Computed values

When ordered Ba0.5Sr0.5 [Fd-3m] is calculated with r2SCAN+SOC, the volume is 60.1 Å³/atom.
When ZnCo3Te4O12 [P-1] is calculated with r2SCAN (remark: not the ground state), the volume is 12.1 Å³/atom.
When Sr2CaAu2 intermetallic [P4/mbm] is calculated with PBEsol, the volume is 29.4 Å³/atom.
When Fr4RbBr5 (francium rubidium bromide) [Immm] is calculated with PET-MAD-S 1.6 (machine-learned potential) (remark: doubtful: it relaxed to a cell whose proportions differ from the given one's by over 8%), the volume is 49.2 Å³/atom.
When ScNi2Al2 intermetallic [P4/nmm] is calculated with r2SCAN, the volume is 15.0 Å³/atom.
When AlGaGe2S6 [P312] is calculated with rev-vdW-DF2, the volume is 20.6 Å³/atom.
We ran EAM (force field) on Co4Pd8Ni3Pt intermetallic [R3m] and found that its volume is 13.3 Å³/atom.
We ran HSE06+D3 on Al2Ga4SeS5 [Cm] and found that its volume is 22.7 Å³/atom.
We ran r2SCAN+SOC on RuAl8 intermetallic [I4/mmm] and found that its volume is 15.2 Å³/atom.
When Mg3S2Se [Immm] is calculated with MS-PBEl, the volume is 18.9 Å³/atom.
When Cu2ScAlSe4 (copper scandium aluminum selenide) [Fmm2] is calculated with r2SCAN, the volume is 22.9 Å³/atom.
When Li4Sr4AsP3 [Pm] is calculated with PBEsol, the volume is 21.4 Å³/atom.
When Mg2Ge2S3Te3 [Cm] is calculated with MACE-MPA-0 (machine-learned potential) (remark: doubtful: it relaxed to a cell whose proportions differ from the given one's by over 8%), the volume is 26.4 Å³/atom.
When Sc4Li2Al3Ga intermetallic [Amm2] is calculated with HSE12s, the volume is 20.1 Å³/atom.
We ran HISS on Sn4Si9C [Cm] and found that its volume is 21.3 Å³/atom.
We ran PBEsol on Cs2NaCrF6 [Fm-3m] and found that its volume is 16.2 Å³/atom. In experiments on Cs2NaCrF6 (R-3m), the volume is 17.06 Å³/atom (diffraction).
We ran PBEsol on Mn [P63/mmc] and found that its volume is 10.3 Å³/atom. In the lab, Mn (I-43m) shows a volume of 12.21 Å³/atom (298 K, diffraction).
When CsRbCd2Sb2 (cesium rubidium cadmium antimonide) [P4mm] is calculated with HSE06, the volume is 36.2 Å³/atom.
When La2Fe2SiGe3 [Pm] is calculated with SevenNet-0 (machine-learned potential), the volume is 19.2 Å³/atom.
We ran PBEsol on ordered Ga0.5Al0.5P [R-3m] and found that its volume is 20.6 Å³/atom.
We ran SevenNet-0 (machine-learned potential) on Mg4SnSeS2Te2 [Pm] and found that its volume is 23.3 Å³/atom.
When BaCa3Zn2N2Sb2 [Pm] is calculated with r2SCAN, the volume is 23.7 Å³/atom.
We ran r2SCAN+rVV10 on Ni5Pt3Si4 (nickel platinum silicide) [I-42m] and found that its volume is 13.3 Å³/atom.
We ran MACE-MPA-0 (machine-learned potential) on Na2CdTiO4 (sodium cadmium titanium oxide) [I-4] and found that its volume is 15.7 Å³/atom.
We ran PBEsol on Hf3ZrCo4Zn2 intermetallic [C2] (remark: doubtful: it relaxed to a cell whose proportions differ from the given one's by over 8%) and found that its volume is 15.0 Å³/atom.
When YPdAs2 (yttrium palladium arsenide) [P4/nmm] is calculated with r2SCAN, the volume is 19.6 Å³/atom.
We ran r2SCAN on MgHf2O5 [Cmcm] and found that its volume is 13.1 Å³/atom.
We ran PET-MAD-S 1.6 (machine-learned potential) on CuAgV2O6 (copper silver vanadium oxide) [Immm] and found that its volume is 9.8 Å³/atom.
When V12AlSn3 [Fm-3] is calculated with r2SCAN, the volume is 14.7 Å³/atom.
We ran r2SCAN on Ag3Cu7 intermetallic [Pmmm] and found that its volume is 13.2 Å³/atom.
When Ge4Sn5SiC6 [Cm] is calculated with PET-MAD-S 1.6 (machine-learned potential), the volume is 16.7 Å³/atom.
We ran PET-MAD-S 1.6 (machine-learned potential) on ScZnSn intermetallic [Pnma] and found that its volume is 20.1 Å³/atom.